First-principles data

arsenic sulfoiodide in Pnma, +2% biaxial strain in the (001) plane, other dimensions held | PBE0@PBE | calculated Eg: 2.71 eV
In2SiGeO7 in Cm, -1.6% uniaxial strain along [001] | PBE | electron effective mass: 0.30 mₑ
ordered ScTa0.5Nb0.5O4 in P2 | mBJ | calculated Eg: 4.43 eV
3R-copper indium oxide | PBEsol | crystal density: 6.399 g/cm^3 | average nearest-neighbour interatomic distance: 1.922 angstrom | a-axis length: 3.299 angstrom | unit-cell edge length c: 17.37 angstrom | average of the 6 shortest interatomic distances from the In site: 2.179 angstrom [experiment: a = 3.29, c = 17.39 Å (3-layer polytype, powder)]
PdNi2 in P6_3/mmc, at 7.5 GPa | PBEsol | DOS within ~0.2 eV of EF: 1.939 states/eV per atom | spin polarisation in the vicinity of the Fermi level: -68.71 % | maximum local spin moment: 0.629 Bohr magnetons
HfSSe, 2D form | PBEsol | average in-plane Young's modulus Y2D: 74.66 N/m
AgCuIn in P3m1 | PBE | mean atomic volume: 17.6 Å³ per atom
ordered In0.25Ga0.25Al0.5N in I-4, +1.2% uniaxial strain along [100] | PBE0@PBE | calculated Eg: 4.07 eV
NaCuS in P4/nmm | LDA (remark: without LO-TO splitting) | highest-frequency Γ mode without LO–TO splitting: 282 cm-1
BFO in R3m, at 8 GPa | PBEsol | magnetic moment per atom: 0.53 μB/atom [experiment: BiFeO3 (perovskite): saturation moment per atom 0.01 μB (in a saturating field, 5 K, weak ferromagnetism of canted antiferromagnet, epitaxial film, SQUID magnetometry)]
rutile vanadium dioxide in P4_2/mnm | PBE | DOS within ~0.2 eV of EF: 0.508 states/eV per atom | spin polarisation in the vicinity of the Fermi level: 99.26 % | maximum local spin moment: 1.047 Bohr magnetons
TiWPtAl in P4mm | TPSS | formation energy per atom: -0.44 eV atom⁻¹
ordered Sn0.125Si0.875C in Pm | PBE | shortest Sn–X distance (X in the first shell): 2.071 angstrom | distance from Sn to its farthest first-shell neighbor: 2.137 angstrom
TiPTe3 in R-3 | r2SCAN | magnetic moment per atom: 0.21 μB/atom
ordered PbGe0.25Sn0.75 in Cm | PBEsol | mean atomic volume: 36.3 Å³ per atom
magnesium fluoride in P4_2/mnm, on the lattice of MnF2 | r²SCANh | calculated Eg: 7.85 eV
SrCaAsBr in P4/mmm | r2SCAN | mean atomic volume: 29.6 Å³ per atom
Bi2Te3 in R-3m | GFN1-xTB (tight binding) | lowest zone-centre optic mode frequency (negative when imaginary): 46.08 cm-1
LaMg3Si2 in P6/mmm | PET-OMAD-S (machine-learned potential) | B0: 55 GPa
tungsten telluride, 2D form | PBE | lowest zone-centre optic mode frequency (negative when imaginary): 118.2 cm-1
Si3CGe2 in I-4m2 | vdW-DF-cx | mean atomic volume: 17.5 Å³ per atom
CdHgSnTe4 in I-4 | PBE+D3(BJ) (remark: doubtful: it includes the strain energy of another functional's geometry) | formation energy per atom: -0.18 eV atom⁻¹
SnLa2TiO6 in R-3 | SevenNet-l3i5 (machine-learned potential) | elastic stiffness constant C44: 26.68 GPa | isotropic Poisson ratio (VRH): 0.335 | isotropic aggregate VP: 4.702 km/s | S-wave velocity of the polycrystalline material: 2.344 km/s | elastic-constant Debye temperature TD: 320.0 K
NbVN2 in Ama2 | MACE-MPA-0 (machine-learned potential) | highest Γ-point phonon frequency of the simulation cell: 638.1 cm-1 | relative energy E_rel (reference: P-6m2 ordering): 28.99 meV per atom